Computed values

[PET-MAD-S 1.6 (machine-learned potential)] trigonal LiPdGaCl₆ [P3̄1c, no. 163] (remark: without LO-TO splitting): highest zone-center phonon = 293 cm⁻¹
[PW91] LiLaAg2 [P4/mmm]: volume = 23.6 Å³ per atom
[LDA] Ga2PAs [P3m1]: bulk modulus = 82 GPa
[PET-OMat-S (machine-learned potential)] orthorhombic Ni₂GeSi [Pmm2, no. 25], under uniaxial strain of -1% in the [100] direction: volume = 12.4 Å³ per atom
[HSE06@PBE] trigonal Sr₃SiSe [P3m1, no. 156]: calculated band gap = 0.98 eV
[PBEsol] monoclinic Cr₂VAs₂I₂ [C2/m, no. 12], under uniaxial strain of +2.4% in the [001] direction: largest spin moment on one atom = 2.945 μB, energy relative to the unstrained cell = 1.438 meV/atom, uniaxial stress, positive in tension = 0.889 GPa
[PBEsol] sellaite (MgF₂): volume = 10.9 Å³ per atom; vs observed: volume 10.73 Å³/atom (diffraction)
[PBEsol] hexagonal GaN [P6₃/mmc, no. 194]: mean electronic relative permittivity = 8.843, long-wavelength refractive index (mean over directions) = 2.974; vs observed: GaN (P63mc): electronic permittivity 5.35; GaN (hexagonal, P63mc): refractive index 2.4
[HSE06] orthorhombic SnSi₂Ge₃ [Imm2, no. 44], under uniaxial strain of -3% in the [010] direction: calculated band gap = 0.72 eV
[GW (G0W0@PBEsol)] Ruddlesden-Popper Sr₂TiO₄ [I4/mmm, no. 139], biaxially strained by +1.5% in the (100) plane: calculated smallest direct gap = 4.080 eV
[PBE+U] monoclinic FeCo₂Nb₂O₈ [C2/c, no. 15]: volume = 11.7 Å³ per atom
[TPSS] Na2PtO2 [Immm], -1.2% biaxial strain in the (001) plane: hole mass (harmonic mean over directions) = 2.304 m_e
[revPBE+D3(BJ)] orthorhombic Si₂N₂O [Cmc2₁, no. 36], biaxially strained by -0.5% in the (001) plane: volume = 11.4 Å³ per atom; vs observed: unstrained Si2N2O (Cmc21): volume 11.76 Å³/atom (diffraction)
[PBEsol] rhombohedral Zr₄NbN₅ [R3̄m, no. 166]: formation energy = -1.82 eV per atom
[PBEsol] tetragonal Ba₂AlTaO₆ [P4/mmm, no. 123], biaxially strained by +1% in the (100) plane: energy relative to the unstrained cell = 2.281 meV/atom, mean in-plane stress, positive in tension = 3.114 GPa
[LDA] rhombohedral ScB₅N₆ [R32, no. 155], at a pressure of 1 GPa (remark: doubtful): hole mass (harmonic mean over directions) = 2.169 m_e
[r²SCAN] monoclinic LuInTa₂O₈ [P2, no. 3], biaxially strained by -1.5% in the (001) plane: lattice constant a = 4.856 Å, lattice constant b = 5.679 Å, lattice constant c = 5.251 Å, density = 8.948 g/cm³, mean distance to the nearest neighbour = 1.958 Å, shortest distance from O to its first shell of neighbours = 1.876 Å
[PBE] Ge2SiN4 [I-42d]: calculated band gap = 2.17 eV
[GLLB-SC] monoclinic Si₃CO₈ [C2, no. 5], biaxially strained by +1.5% in the (001) plane: electron effective mass = 0.57 electron masses
[PBE] trigonal MgCdZnTe₃ [P3m1, no. 156], biaxially strained by +0.5% in the (0001) plane: hole mass (harmonic mean over directions) = 0.226 m_e, energy relative to the unstrained cell = 0.350 meV/atom, mean in-plane stress, positive in tension = 0.336 GPa
[PBE+D3(BJ)] monoclinic MgCdSn₂O₄ [Pm, no. 6], at a pressure of 8 GPa: longest distance from Cd to its first shell of neighbours = 2.356 Å, change in volume = -11.68 %
[PET-MAD-S 1.6+D3(BJ) (machine-learned potential)] hexagonal WS₂ [P6₃/mmc, no. 194], biaxially strained by +1.5% in the (0001) plane: energy relative to the unstrained cell = 8.325 meV/atom, mean in-plane stress, positive in tension = 4.883 GPa
[HSEsol] NiAs-type CrTe: magnetic moment = 2.00 μB per atom; vs observed: saturation moment per atom 1.25 μB
[PET-OMat-S (machine-learned potential)] monoclinic Pt₄GeSi₃ [Pm, no. 6], at a pressure of 16 GPa: volume = 14.5 Å³ per atom